First-principles data

## cubic strontium nickelate, point defect Zn_Ni, substituted fraction x = 1/8
DFT-HSE06 results
remark: doubtful: the cell isn't fully relaxed
substitution energy: 1.53 eV

## (11-20) trigonal TiNiAl2 surface (P3m1), film 9.8 angstroms in thickness
DFT-r2SCAN results
computed E_g: 0.00 eV

## monoclinic Pb4SSeTe2 (Cm)
DFT-PBEsol results
bulk modulus B_0: 49 GPa

## monoclinic YHf5In8 (Cm), intermediate pair
DFT-r2SCAN results
electronic DOS in a window of about ±0.4 eV centered on the Fermi energy: 0.642 states/eV per atom

## monoclinic ordered Ta0.375Nb0.625Co (Cm)
DFT-HSE06 results
remark: doubtful: it includes the strain energy of another functional's geometry
ΔE_f: 0.09 eV per atom

## TiSbSe4, neutral point defect Va_Se (next to 2 Sb and 1 Ti) in a sheet, 36-atom simulation cell, with respect to the elemental phases
DFT-HSE06 results
remark: doubtful: it includes the strain energy of another functional's geometry
formation energy: 0.19 eV

## GaSBr (Pmn21), sheet, 2 layers
HSE06+D3 results
VBM depth below vacuum: 7.48 eV

## hexagonal MoCrC2 (P63/mmc), point defect Cu_Cr, substituted fraction x = 1/8
DFT-PBEsol results
remark: doubtful
electronic DOS in a window of about ±0.4 eV centered on the Fermi energy: 0.534 states/eV per atom
spin polarization near E_F: -0.85 %
net μ_spin per cell: 4.321 Bohr magnetons
maximum local spin moment: 1.114 Bohr magnetons

## triclinic In3Ga5P2As6 (P1), point defect Be_Ga (site 1 of 5), substituted fraction x = 1/10
PET-OMat-S (machine-learned potential) results
substitution energy: 0.51 eV

## (100) tetragonal BaLaFeO4 surface (I4mm), film 7.5 angstroms in thickness
DFT-PBEsol results
work function Φ: 3.11 eV

## monoclinic TaNb4Si3 (C2/c), point defect Ge_Si (next to 8 Nb and 2 Si), substituted fraction x = 1/12
DFT-HSE06 results
electronic DOS in a window of about ±0.4 eV centered on the Fermi energy: 0.402 states/eV per atom

## (110) monoclinic Pt2Ni3B2 surface (C2/m), film 8.4 angstroms in thickness
DFT-HSE06 results
remark: doubtful: it includes the strain energy of another functional's geometry
surface energy per unit area: 2.57 J m-2

## (110) cubic HfTiMoCo surface (F-43m), film 4.4 angstroms in thickness
MACE-MPA-0 (machine-learned potential) results
surface energy per unit area: 1.89 J m-2

## Ta2CSeTe (P3m1), N substituting for C, 1 in 7
r2SCAN+D3(BJ) results
electronic DOS in a window of about ±0.4 eV centered on the Fermi energy: 0.234 states/eV per atom

## triclinic CuZn2WO6 (P1), neutral point defect Va_Zn (5-fold site), 30-atom simulation cell, with respect to the elemental phases
DFT-r2SCAN results
formation energy: 4.30 eV

## orthorhombic Sr2Pd3ZnSi4 (C222), point defect Cu_Pd (4-fold site), substituted fraction x = 1/9
DFT-PBEsol results
substitution energy: 1.03 eV

## tetragonal La4Ag2O (I4/mmm)
DFT-PBEsol results
remark: without LO-TO splitting
ω_max(Γ): 344 1/cm

## (001) monoclinic Ti2TaW2Mo4 surface (C2/m), film 20.1 angstroms in thickness
EV93 results
electronic DOS in a window of about ±0.2 eV centered on the Fermi energy: 0.836 states/eV per atom

## monoclinic Ga2Te5 (digallium pentatelluride) (C2/m), neutral point defect Va_Te (4-fold site), calculated in a cell of 35 atoms
r2SCAN+D3(BJ) results
computed width of the largest electronic gap close to E_F: 0.389 eV
computed HOMO-LUMO energy gap ΔE_HL: 0.000 eV
measured: Ga2Te5 (I4/m): smallest direct gap 1.36 eV (film, optical absorption corrected for scattering)

## (10-10) hexagonal Hf6ZrTi2 surface (P6/mmm), film 8.4 angstroms in thickness
DFT-r2SCAN results
work function Φ: 3.28 eV

## (10-10) rhombohedral Cd2HgO3 surface (R-3m), film 4.9 angstroms in thickness
HLE17 results
remark: doubtful: the run may have ended in a false, metastable or unconverged electronic or spin state
electronic DOS in a window of about ±0.2 eV centered on the Fermi energy: 0.380 states/eV per atom

## monoclinic Y2Mo2Ge2C (C2/m)
MACE-MPA-0 (machine-learned potential) results
lowest optical-branch frequency at the BZ center (negative for an imaginary mode): 90.84 1/cm

## (001) monoclinic Y2Zr2N3 surface (C2/m), film 5.5 angstroms in thickness
r2SCAN+D3(BJ)-ATM+SOC results
work function Φ: 3.51 eV

## cubic Tl2GeF6 (thallium hexafluorogermanate) (Fm-3m), point defect O_F, substituted fraction x = 1/24
DFT-PBEsol results
remark: doubtful: the run may have ended in a false, metastable or unconverged electronic or spin state
computed HOMO-LUMO energy gap ΔE_HL: 0.000 eV

## rhombohedral InAl3As2Sb2 (R3m), neutral point defect Sb_Al (next to 1 As and 3 Sb), 32-atom simulation cell, with respect to the elemental phases
DFT-PBEsol results
remark: doubtful
formation energy: 1.86 eV

## (100) tetragonal CaLa2Pt2 surface (P4/mbm), film 4.0 angstroms in thickness
DFT-PBEsol results
work function Φ: 2.31 eV

## tetragonal Tl2SeCl2Br4 (I4/m)
DFT-r2SCAN results
m_e*: 0.40 m_0

## (11-20) rhombohedral CoPtNiSi3 surface (R3m), film 3.7 angstroms in thickness
DFT-PBEsol results
remark: doubtful: the cells may differ in a second way, such as a distortion that only some of them made, so their differences needn't come from the stated change
work function Φ: 4.86 eV

## tetragonal CaLaZn (I4mm), neutral point defect La_Ca, 27-atom simulation cell, with respect to the elemental phases
DFT-r2SCAN results
formation energy: -0.06 eV

## HfZr4C5 (C2/m), neutral Zr vacancy (site 2 of 2), 30-atom cell, from the pure elements
r2SCAN+rVV10 results
formation energy: 10.04 eV

## monoclinic MgZn5O6 (C2/m), neutral point defect Mg_Zn (site 3 of 3), 36-atom simulation cell, with respect to the elemental phases
SevenNet-l3i5 (machine-learned potential) results
formation energy: -2.82 eV

## orthorhombic Zr3FeN (Cmcm), point defect Ga_Fe, substituted fraction x = 1/6
DFT (LDA) results
remark: doubtful: it includes the strain energy of another functional's geometry
substitution energy: -0.73 eV